compound  space group  case  method  remark  result  observed
ZrGeSb  P4/nmm  +1% strain applied along the [001] axis  DFT-r2SCAN  -  lattice constant a 3.816 Å; lattice parameter c 8.783 Å; mass per unit volume 7.418 g/cm^3; mean NN distance 2.856 Å; shortest Ge–X distance (X in the first shell) 2.698 Å; longest center-to-vertex distance in the Ge coordination polyhedron 2.902 Å  -
Mo4Al3  P6/mmm  -  PET-MAD-S 1.6 (machine-learned potential)  without LO-TO splitting  highest-frequency Γ mode without LO–TO splitting 591 cm-1  -
WAs2  C2/m  -  PET-OMat-S (machine-learned potential)  without LO-TO splitting  highest-frequency Γ mode without LO–TO splitting 296 cm-1  -
ilmenite-type zinc metatitanate  R-3  -  GLLB-SC  -  calculated E_g (direct) 5.247 eV  band gap 3.1 eV
Y2Pt2Sn  Immm  -  DFT-r2SCAN  -  electrical resistivity at 300 K 32.9 uOhm cm  -
ZnSbS  Pmn21  -  DFT-PBEsol  -  calculated band gap 0.00 eV  -
RbMgBi  P4/nmm  (110)-plane biaxial strain: -2.25%  DFT-r2SCAN  -  volume per atom 34.8 Å^3/atom  -
LuScTa2O8  P2  -  DFT (LDA)  doubtful  hole effective mass (harmonic mean over directions) 2.123 m_e  -
SrHOI  P63mc  -3% biaxial strain parallel to (0001), zero out-of-plane strain  DFT-PBEsol  without LO-TO splitting  highest-frequency Γ mode without LO–TO splitting 3549 cm-1  -
cadmium monoxide  R3m  -  DFT-PBEsol  -  volume per atom 16.1 Å^3/atom  CdO (Fm-3m): volume 12.94 Å³/atom (diffraction)
CdZn5SSe5  Cm  under +1.2% shear between [001] and [010]  DFT (LDA)  -  E_strain 0.250 meV atom⁻¹; shear component of the stress tensor 0.301 GPa  -
In3Si2Bi2  C2/m  -  DFT (LDA)  -  N(E) within ~0.2 eV of E_F 0.364 states/eV per atom  -
HgMgZn2SeTe3  Pm  -  r²SCAN+D4+SOC  -  calculated band gap 0.49 eV  -
Ga4S4TeSe  Imm2  -  LAK  doubtful: it includes the strain energy of another functional's geometry  E_f -0.79 eV per atom  -
ScAgSn  Amm2  -  DFT-HSE06  -  volume per atom 21.0 Å^3/atom  ScAgSn (P-62m): volume 20.94 Å³/atom (293 K, diffraction)
HfSn4S6Se4  P3m1  -  PET-OMat-S+D3(BJ) (machine-learned potential)  -  E_f -0.66 eV per atom  -
MgBeZnSe3  P3m1  under +3.6% shear between [1-100] and [0001]  LDA+U  -  calculated E_g (direct) 1.967 eV  -
CdCu2O3  Pmmn  -  DFT-HSE06  -  volume per atom 12.0 Å^3/atom  -
AsNO  Cc  -  r²SCAN+D4  -  orientationally averaged electronic relative permittivity ε_r,∞ 3.717; isotropically averaged refractive index n(λ → ∞) 1.928  -
RbGaCl3  C2/m  -  DFT (LDA)  -  electron band mass 0.86 m_e  -
Ge6Se5Te  C2/m  -  DFT-r2SCAN  -  E_f -0.10 eV per atom  -
wurtzite BeO  P63mc  -  PBE0-1/3  -  calculated E_g (direct) 11.22 eV  band gap 10.4 eV
HfSn3S8  P-3m1  -  rVV10  -  highest phonon frequency at q = 0 for the cell used in the calculation 318.1 cm-1; mixing energy relative to HfS2 and SnS2 in the P-3m1 structure 46.74 meV atom⁻¹  -
ZrIrGe  P-62m  -  DFT-HSE06  doubtful: it includes the strain energy of another functional's geometry  E_f -1.06 eV per atom  -